DFT results

PtInSn (F-43m, #216), +2.4% axial strain in the [001] direction; PET-MAD-S 1.6 (machine-learned potential); total energy per atom referenced to zero strain: 2.616 meV per atom; uniaxial stress (tension positive): 1.607 GPa
CdSnO3 (R32); SevenNet-l3i5+D3(BJ) (machine-learned potential); average volume per atom: 13.3 Å³ per atom
MgZn2O3 (Cmc21), Cmc21 order with 33% unlike pairs; PBE+D3(BJ); computed VBM–CBM gap: 1.31 eV; vs expt.: MgZn2O3 (alloy, P63mc): band gap = 3.99 eV (film, optical transmission)
LISe (LiInSe2) (Pna21, #33), (010) plane strained biaxially by -2%; HSE06@PBE; computed minimum direct band gap: 2.564 eV; vs expt.: unstrained LiInSe2 (Pna21): band gap = 2.83 eV (300 K, UV-vis-NIR transmission)
WCrGe2Si2 (Amm2, #38); r2SCAN+SOC (remark: doubtful); average DOS within approximately ±0.2 eV of the Fermi level: 0.098 states/eV per atom
beta-MoSi2 (P6222), +2.4% biaxial strain in the (0001) plane; PET-OMAD-S (machine-learned potential); average volume per atom: 13.6 Å³ per atom; vs expt.: unstrained MoSi2 (I4/mmm): volume = 13.42 Å³/atom (diffraction)
NaCr3O2F6 (P21/c, #14); r2SCAN meta-GGA; magnetization M: 0.25 μB/atom
GeSiO4 (F-43m, #216); DFT (PBEsol) (remark: doubtful); directionally averaged hole effective mass (harmonic mean): 1.691 m_e
HfGe3O8 (Amm2); SevenNet-l3i5 (machine-learned potential); average volume per atom: 11.1 Å³ per atom
InAlAs2 (P-3m1), on the lattice of GaAlAs2; r2SCAN meta-GGA; average distance from each atom to its closest neighbor: 2.610 Å; ⟨d⟩ from the In site to its 6 NNs: 2.751 Å
BeZnO2 (P3m1, #156), (0001) plane strained biaxially by +1.5%; r2SCAN meta-GGA; computed minimum direct band gap: 2.730 eV
Mn3InC (Pm-3m, #221); DFT (PBEsol); average volume per atom: 11.5 Å³ per atom
Zr5SiN8 (I-4, #82); HSE06@PBE; computed minimum direct band gap: 2.552 eV
Ta2NbCN2 (Pm), on the lattice of Ta2VCN2; r2SCAN meta-GGA; average distance from each atom to its closest neighbor: 2.051 Å; ⟨d⟩ from the Nb site to its 6 NNs: 2.137 Å
ZrPtNi2Si4 (Pm, #6), 8 GPa; DFT (PBEsol); longest Ni bond length in the first coordination shell: 2.780 Å; ΔV/V: -5.529 %
Hg2Zn2S3Se (P3m1); DFT-LDA (remark: doubtful: it includes the strain energy of another functional's geometry); ΔH_f: -0.50 eV/atom